First-principles data

GGA-PBEsol predicts that ordered Ta₀.₅Nb₀.₅Co₃ (P4/mmm) has a lattice parameter along the a axis of 3.585 Å, a c-axis length of 7.170 Å, a ρ of 11.31 g/cm^3, a mean NN distance of 2.534 Å, a minimum first-shell distance around Ta of 2.535 Å and a maximum first-shell bond length around tantalum of 2.537 Å.

GGA-PBEsol gives K3NbO8 (I-42m) a lattice parameter along the a axis of 6.792 Å, a c-axis length of 7.768 Å, a ρ of 3.134 g/cm^3 and a mean NN distance of 1.832 Å. In the lab, K3NbO8 (I-42m) shows a = 6.803 Å (powder X-ray diffraction).